DFT results

## AlGaInP3 (P3m1)
MACE-MPA-0 (machine-learned potential) results
cell volume per atom: 22.7 Å³/atom

## tetragonal TlSe
DFT-LDA results
cell volume per atom: 26.0 Å³/atom
lab value: volume = 28.02 Å³/atom (diffraction)

## AlAg (R-3m), R-3m starting geometry
PET-MAD-S 1.6 (machine-learned potential) results
cell volume per atom: 16.6 Å³/atom
lab value: volume = 17.18 Å³/atom (diffraction)

## In2ScGa2AlN6 (Cm)
MACE-MPA-0 (machine-learned potential) results
cell volume per atom: 13.3 Å³/atom